Q: What does DFT (PBEsol) give for a (110)-oriented surface of TaCo2Al (space group #123) (7.9 Å film)?
A: The WF is 4.6 eV.

Task: estimate the DFT (PBE) result for a Pb-for-In substitution (Pb_In) (site 1 of 4) in ordered In0.625Al0.375P0.875As0.125 (space group #8) (20% Pb) (remark: doubtful).
Answer: total spin magnetic moment of the cell 0.225 μ_B and maximum local spin moment 0.043 μ_B

Task: estimate the DFT (r2SCAN) result for an ultrathin sheet of BiSbS3.
Answer: E_vac − E_CBM 5.0 eV

Task: estimate the MACE-MPA-0 (machine-learned potential) result for an I-for-S substitution (I_S) (next to 3 Ta) in TaMoS2Se2 (space group #156) (1 in 8) (remark: doubtful: it includes the strain energy of another functional's geometry).
Answer: substitution energy 1.0 eV

Task: estimate the DFT (PBEsol) result for the (010) surface of CdSb (space group Pbca) (8.3 Å film).
Answer: E_vac − E_CBM 3.9 eV

Task: estimate the DFT (PBE) result for GaB2P3 (space group #4).
Answer: lattice constant a 3.383 Å, b-axis length 5.657 Å and lattice parameter c 9.189 Å

Task: estimate the MACE-MPA-0 (machine-learned potential) result for a neutral O interstitial (O_i) in MgHfO3 (magnesium hafnate) (space group #161) (40-atom cell, from the pure elements).
Answer: formation energy 1.4 eV

Q: What does PET-OMAD-S (machine-learned potential) give for Y2ZnSe4 (space group Fd-3m)?
A: The formation enthalpy is -1.5 eV per atom.

Q: What does DFT (PBE) give for La3YAl4O12 (space group #229)?
A: The formation enthalpy is -3.3 eV per atom.

Task: estimate the DFT (PBE) result for a Bi-for-Li substitution (Bi_Li) in LiPt2 (space group #227) (12.5% Bi) (remark: doubtful).
Answer: N(E) within ~0.4 eV of E_F 0.373 states/eV per atom

Task: estimate the HSE06@PBE result for SnSiO4 (space group C2221).
Answer: calculated largest eigenvalue gap in the neighborhood of the Fermi level 4.824 eV and calculated occupied-unoccupied gap 4.824 eV

Task: estimate the rigid-ion Morse (force field) result for magnesium aluminum oxide spinel (space group #227).
Answer: atomic volume 9 Å³/atom
Experiment gives it a volume of 9.87 Å³/atom (diffraction).

Q: What does DFT-LDA give for an ultrathin sheet of ZrSSe (space group #156) (1 layer)?
A: The calculated smallest direct gap is 1.164 eV.

Task: estimate the PBE0 result for Ti2HfSnS8 (space group #21).
Answer: calculated E_gap 1.8 eV

Q: What does DFT-LDA give for 4Hb-TaSe2 (space group P63/mmc) (remark: doubtful: it includes the strain energy of another functional's geometry)?
A: The formation enthalpy is -0.8 eV per atom.

Task: estimate the PET-OMAD-S+D3(BJ) (machine-learned potential) result for AlInAsSb (space group Pmm2).
Answer: atomic volume 28 Å³/atom

Task: estimate the DFT (PBEsol) result for a (100)-oriented surface of SnSb (tin antimonide) (space group #119) (8.9 Å film).
Answer: WF 4.4 eV

Task: estimate the DFT (PBE) result for Mo substituting for W in HfWO5 (space group Pmma) (1 in 4).
Answer: lattice constant a 7.445 Å, b-axis length 3.852 Å, lattice parameter c 6.292 Å, ⟨d_NN⟩ (dopant site, 6-fold coordination) 1.914 Å and relative change in volume per atom -0.254 %

Q: What does r2SCAN+D3(BJ) give for a sheet of ZrSn2S3Se3 (space group Cm) (1 layer)?
A: The formation enthalpy is -0.8 eV per atom.

Task: estimate the MACE-MPA-0 (machine-learned potential) result for PdPt7Ge4Si4 (space group #8).
Answer: K_0 163 GPa

Task: estimate the PBE+D3 result for diamond cubic tin (remark: doubtful).
Answer: N(E) within ~0.2 eV of E_F 0.085 states/eV per atom

Task: estimate the PBE+D3(BJ) result for an Al-for-Sn substitution (Al_Sn) in ilmenite zinc metastannate (1 in 8).
Answer: total spin magnetic moment of the cell 0.999 μ_B and maximum local spin moment 0.102 μ_B

Task: estimate the DFT (r2SCAN) result for an Al-for-Si substitution (Al_Si) (next to 3 Ge, 2 Si and 5 W) in W3GeSi5 (space group #42) (1 in 15) (remark: doubtful: it includes the strain energy of another functional's geometry).
Answer: substitution energy -0.1 eV

Task: estimate the DFT (r2SCAN) result for the (11-20) surface of Au3AgIn (space group P3m1) (9.2 Å film) (remark: doubtful: it includes the strain energy of another functional's geometry).
Answer: surface energy per unit area 0.8 J/m²

Q: What does PBE+D3(BJ) give for Mg3PbO4 (space group #107) (remark: doubtful)?
A: The orientationally averaged effective hole mass (harmonic average) is 0.925 m₀.

Q: What does DFT (PBEsol) give for the (111) surface of Au (space group Fm-3m) (4.7 Å film)?
A: The average nearest-neighbor distance is 2.902 Å, the slab thickness d between the centres of the outermost atoms is 2.427 Å and the shortest interatomic distance is 2.902 Å.

Task: estimate the PBE0@PBE result for an ultrathin sheet of YOI (yttrium oxyiodide) (space group #129) (1 layer).
Answer: calculated smallest direct gap 5.854 eV

Task: estimate the r2SCAN+rVV10 result for an ultrathin sheet of C (carbon) (space group #166) (1 layer) (remark: doubtful).
Answer: WF 4.3 eV
Experiment gives C (graphene, P63/mmc) a work function of 4.6 eV (monolayer).

Q: What does PET-OMat-S+D3(BJ) (machine-learned potential) give for neutral antisite Zr on the Ba sublattice (Zr_Ba) in cubic perovskite BZO (40-atom cell, from the pure elements)?
A: The formation energy is 3.4 eV.

Q: What does optB88-vdW give for MgSn2GeO4 (space group #6) (remark: doubtful: it includes the strain energy of another functional's geometry)?
A: The formation enthalpy is -1.7 eV per atom.

Task: estimate the WC result for a (010)-oriented surface of SnGe2STe2 (space group #8) (4.2 Å film).
Answer: E_vac − E_CBM 3.8 eV

Task: estimate the DFT-LDA result for a neutral Bi vacancy defect (v_Bi) (next to 1 Se and 5 Te) in BiSbSeTe2 (space group #1) (30-atom cell, from the pure elements).
Answer: formation energy 1.7 eV